Calculated properties

ZnHgS2 (P-4m2, No. 115), +0.75% axial strain in the [100] direction by DFT (PBEsol) → strain-induced change in total energy 0.211 meV per atom, tension-positive uniaxial stress 0.500 GPa
Al4NPAs2 (P-42m, No. 111) by GFN1-xTB (tight binding) → wavenumber of the lowest-lying optical phonon at the Brillouin zone centre (negative if imaginary) 74.46 cm⁻¹
tetragonal PbTiO3 (P4mm), -2% biaxial strain in the (110) plane by HSE06 hybrid DFT → theoretical E_g^dir 3.529 eV
LaMnMg2 (P4/mmm, No. 123) by LAK → density of states within about 0.2 eV of the Fermi energy 0.851 states/eV per atom, average Fermi velocity 4.035 10⁵ m/s, DOS spin polarization near E_F -5.25 %, largest single-site spin moment (m_max) 4.055 Bohr magnetons
PbSnTi2O6 (P4/mmm, No. 123) by DFT (PBEsol) → reciprocal of the direction-averaged inverse hole effective mass 0.340 m_e
Ca3Zr3Sn2C2 (P-4m2) by PET-MAD-S 1.6 (machine-learned potential) → formation enthalpy -0.50 eV per atom
α-cristobalite SiO2 (P41212, No. 92), -1% axial strain in the [001] direction by non-SCC DFTB (tight binding) → V/N 13.4 Å³/atom [lab value: unstrained SiO2 (P41212): volume 14.36 Å³/atom (301 K, diffraction)]
alpha-CsPbBr3, shear strain of +2.25% between the [001] and [110] directions by DFT (PBE) → reciprocal of the direction-averaged inverse hole effective mass 0.181 m_e, strain-induced change in total energy 0.294 meV per atom, shear stress 0.096 GPa [lab value: unstrained CsPbBr3 (Pnma): hole mass 0.26 m_e (angle-resolved photoelectron spectroscopy)]
InGaO3 (C2/m), at 4 GPa by r2SCAN meta-GGA → average electron effective mass 0.22 m_e
Zr4TiN5 (R-3m, No. 166), under biaxial strain of -0.5% in the (0001) plane by DFT (PBEsol) → density of states within about 0.2 eV of the Fermi energy 0.344 states/eV per atom, strain-induced change in total energy 0.943 meV per atom, average in-plane normal stress (+ tensile, − compressive) -2.459 GPa
Pb4As (I4/mmm, No. 139) by DFT-LDA → density of states within about 0.2 eV of the Fermi energy 0.488 states/eV per atom
HfZr2CrN4 (C2/m, No. 12) by r2SCAN meta-GGA → magnetic moment per atom 0.29 μB per atom
GaAlSb2 (P3m1) by DFT-LDA → wavenumber of the lowest-lying optical phonon at the Brillouin zone centre (negative if imaginary) 41.40 cm⁻¹
YMo2Co10 (Immm, No. 71) by DFT (PBE) → magnetic moment per atom 0.96 μB per atom [lab value: YMo2Co10 (alloy, I4/mmm): saturation moment per atom 0.6538 μB (4.2 K, free-powder magnetization extrapolated to zero field)]
HfTiCu2Ge2 (Cmmm) by DFT (PBE) → V/N 15.7 Å³/atom
CdZrO2Br2 (P4mm, No. 99) by DFT-LDA (remark: doubtful) → reciprocal of the direction-averaged inverse hole effective mass 1.566 m_e